Sn3S4Se2 (#156) by rVV10 → ΔEf -0.41 eV per atom
ScAgSnS4 (#74) by DFT-r2SCAN → length of lattice vector a 7.576 Å, unit-cell edge length b 7.636 Å, length of lattice vector c 10.78 Å
ordered Cd0.5Hg0.5S(10-10) (#166), 7.1 Å thin film by HSEsol → electron affinity 4.50 eV
HfSe3 (#11) by HSE06+D3(BJ) → calculated widest gap in the density of states around EF 0.987 eV, calculated HOMO-LUMO energy gap ΔEHL 0.987 eV [experiment: optical gap = 1.02 eV (ZrSe3 type, diffuse reflectance spectroscopy)]
TiFePt2, thin film exposing the (100) face, ~8 Å slab cut parallel to {110} of the tetragonal parent structure, with Ru occupying the outermost Fe sites by DFT-PBEsol → DOS within ~0.2 eV of EF 0.936 states/eV per atom, spin polarisation near the Fermi level -19.73 %, highest spin moment of any atom 2.579 μ_B
Bi3SbSe4Cl4 (#8) by r²SCAN+D3(BJ) → incompressibility 19 GPa
Ag4CuIn3 (#156), neutral Ag vacancy (site 3 of 4), calculated in a cell of 32 atoms by DFT-r2SCAN (remark: doubtful: the cells may differ in a second way, such as a distortion that only some of them made, so their differences needn't come from the stated change) → largest atomic shift in the host crystal 0.376 Å
Sc12ZrAl3 (#123), neutral interstitial Al, 32-atom cell, μi = μi(pure element) by DFT-r2SCAN → defect formation energy 1.51 eV
TaS2 (#166) by HSE06+D3(BJ) → DOS within ~0.4 eV of EF 0.364 states/eV per atom
BaAgAlGa2 (#5) by BEEF-vdW → DOS within ~0.4 eV of EF 0.420 states/eV per atom
PdNi2S4 (#141), neutral Ni vacancy, 28-atom cell, μi = μi(pure element) by DFT-r2SCAN → defect formation energy 2.94 eV
SrScAs (#129) by DFT-PBEsol (remark: without LO-TO splitting) → highest phonon wavenumber at q = 0 (without LO–TO splitting) 285 cm^-1
CdZnSeTe (#31), Cu incorporated on the Zn sublattice, 1-in-8 replacement by PET-OMAD-S (machine-learned potential) → substitutional energy 1.10 eV
Y4MnRe5Ni2Si8 (#121) by vdW-DF2 → DOS within ~0.4 eV of EF 0.652 states/eV per atom, spin polarisation near the Fermi level -2.76 %, highest spin moment of any atom 2.260 μ_B
Ir8Rh(1 0 0) (#139), 16.2 Å thin film by optB88-vdW (remark: doubtful: it includes the strain energy of another functional's geometry) → surface formation energy 3.55 J m⁻²
ordered Mg0.8Zn0.2Se(11-20) (#160), 6.2 Å thin film by DFT-PBEsol → electron affinity 3.44 eV
SrPtAl2Si (I4mm) by DFT-HSE06 → DOS within ~0.4 eV of EF 0.275 states/eV per atom
Mg14NiSn (#187), neutral Mg vacancy (next to 10 Mg and 2 Sn), calculated in a cell of 32 atoms by DFT-PBEsol → DOS within ~0.4 eV of EF 0.408 states/eV per atom
ZnCuW2S8 (#5) by DFT (LDA) (remark: doubtful: it includes the strain energy of another functional's geometry) → ΔEf -0.45 eV per atom
Mo3W5N8 (C2/m) by DFT-r2SCAN → DOS within ~0.4 eV of EF 0.333 states/eV per atom, mixing energy relative to MoN and WN in the P63/mmc structure 2.454 meV/atom
TaPd2, thin film exposing the (001) face, approximately 12 Å thick, with Ag on the outermost Pd sites by TM → work function φ 4.47 eV
Sr2Pd3Ge (#166), neutral Pd antisite on the Ge site, calculated in a cell of 24 atoms by DFT (LDA) → DOS within ~0.4 eV of EF 0.386 states/eV per atom
α-PbO2-type GeO2 (Pbcn), Te substituting for Ge, 1 in 8 by r²SCAN+rVV10 → calculated widest gap in the density of states around EF 1.708 eV, calculated HOMO-LUMO energy gap ΔEHL 1.708 eV [experiment: undoped GeO2 (rutile, P42/mnm): band gap = 4.68 eV (10 K, optical absorption)]
BiSbSeTe2 (R-3m), sheet, 3 layers by MACE-MPA-0+D3(BJ) (machine-learned potential) → cleavage energy Ecl 0.44 J m⁻²